First-principles data

Within PET-MAD-S 1.6 (machine-learned potential), cubic aluminium antimonide (+2% biaxial strain in the (001) plane) (remark: without LO-TO splitting) is found to have a highest optical phonon frequency at Γ of 298 cm^-1. In the lab, unstrained AlSb (F-43m) shows a highest zone-centre phonon of 319 cm⁻¹ (infrared reststrahlen reflectivity).
Within DFT (r2SCAN), wurtzite gallium(III) nitride (remark: without LO-TO splitting) is found to have a highest optical phonon frequency at Γ of 696 cm^-1. As measured, it has a highest zone-centre phonon of 692 cm⁻¹ (300 K, inelastic x-ray scattering).